{"compound": "K2SnGeH6", "space_group": "R3m", "method": "r2SCAN+rVV10", "V/N [A^3/atom]": 18.0}
{"compound": "distrontium copper trioxide", "space_group": "Immm", "method": "rev-vdW-DF2", "V/N [A^3/atom]": 14.5, "measured": "volume 14.54 Å³/atom (diffraction)"}
{"compound": "potassium metagallate", "space_group": "Ima2", "method": "r2SCAN", "V/N [A^3/atom]": 15.4, "measured": "KGaO2 (Pbca): volume 15.07 Å³/atom (diffraction)"}
{"compound": "rubidium tetrafluoroaluminate", "space_group": "P4/mbm", "method": "r2SCAN", "V/N [A^3/atom]": 13.7, "measured": "volume 13.84 Å³/atom (diffraction)"}
{"compound": "Lu2Se2ClF", "space_group": "P21/m", "method": "r2SCAN+D4", "V/N [A^3/atom]": 24.0}
{"compound": "BeZn2AsP", "space_group": "R3m", "method": "r2SCAN", "V/N [A^3/atom]": 17.9}
{"compound": "GaSbO4", "space_group": "I41md", "method": "r2SCAN+rVV10", "V/N [A^3/atom]": 10.7}
{"compound": "KNa2Bi", "space_group": "Fm-3m", "method": "r2SCAN+rVV10", "V/N [A^3/atom]": 29.8}
{"compound": "Y4C4I3Br", "space_group": "Cm", "method": "r2SCAN+rVV10", "V/N [A^3/atom]": 23.8}
{"compound": "Ti4In2CN", "space_group": "P-3m1", "method": "PBEsol", "V/N [A^3/atom]": 14.4}
{"compound": "elpasolite Cs2NaLaI6", "method": "r2SCAN", "V/N [A^3/atom]": 49.0}
{"compound": "CdIn intermetallic", "space_group": "P4/mmm", "method": "r2SCAN", "V/N [A^3/atom]": 24.0}
{"compound": "lithium manganese antimonide (LiMnSb)", "space_group": "P-3m1", "method": "r2SCAN", "V/N [A^3/atom]": 21.1}
{"compound": "barium copper antimonide (BaCu2Sb2)", "space_group": "I4/mmm", "method": "r2SCAN", "V/N [A^3/atom]": 23.8}
{"compound": "AgSrO2", "space_group": "Cmcm", "method": "r2SCAN+rVV10", "V/N [A^3/atom]": 15.6}
{"compound": "Lu2Pd6BH", "space_group": "Fm-3m", "method": "r2SCAN", "V/N [A^3/atom]": 14.6}
{"compound": "Li3GaF6", "space_group": "R3", "method": "r2SCAN", "V/N [A^3/atom]": 9.6, "measured": "Li3GaF6 (C2/c): volume 10.22 Å³/atom (293 K, diffraction)"}
{"compound": "rubidium thallium oxide (RbTlO2)", "space_group": "R-3m", "method": "r2SCAN", "V/N [A^3/atom]": 16.9}
{"compound": "Rb4WRe2O12", "space_group": "P-3m1", "method": "r2SCAN", "V/N [A^3/atom]": 19.6}
{"compound": "Li8GeO6", "space_group": "Cm", "method": "HSE06", "V/N [A^3/atom]": 9.4, "measured": "Li8GeO6 (P63cm): volume 9.37 Å³/atom (diffraction)"}
{"compound": "Li3NHBr", "space_group": "R3m", "method": "r2SCAN", "V/N [A^3/atom]": 12.2}
{"compound": "zinc orthoperiodate", "space_group": "R-3", "method": "r2SCAN", "V/N [A^3/atom]": 10.7}
{"compound": "phosphoryl nitride", "space_group": "P2221", "method": "r2SCAN", "V/N [A^3/atom]": 12.6}
{"compound": "YRh3Ga2 intermetallic", "space_group": "Imma", "method": "r2SCAN+rVV10", "V/N [A^3/atom]": 16.6}
{"compound": "monoclinic Ba2BiSbO6", "method": "r2SCAN", "V/N [A^3/atom]": 15.7, "measured": "volume 15.54 Å³/atom (diffraction)"}
{"compound": "YBO3", "space_group": "R-3c", "method": "r2SCAN+rVV10", "V/N [A^3/atom]": 11.8, "measured": "YBO3 (Cmcm): volume 10.89 Å³/atom (diffraction)"}
{"compound": "Sm3WO6(BO3)", "space_group": "P63", "method": "r2SCAN", "V/N [A^3/atom]": 12.5}
{"compound": "ordered TlI0.5Br0.5", "space_group": "Pmma", "method": "rev-vdW-DF2", "V/N [A^3/atom]": 36.5}
{"compound": "Hf2Se", "space_group": "R3m", "method": "r2SCAN", "V/N [A^3/atom]": 20.8}
{"compound": "ilmenite silver metaantimonate", "method": "HSE06", "V/N [A^3/atom]": 14.0, "measured": "AgSbO3 (Fd-3m): volume 13.44 Å³/atom (298 K, diffraction)"}
{"compound": "BaSbF", "space_group": "I4/mmm", "method": "r2SCAN+rVV10", "V/N [A^3/atom]": 28.3}
{"compound": "zirconium tin telluride (ZrSnTe)", "space_group": "P4/nmm", "method": "r2SCAN", "V/N [A^3/atom]": 24.6}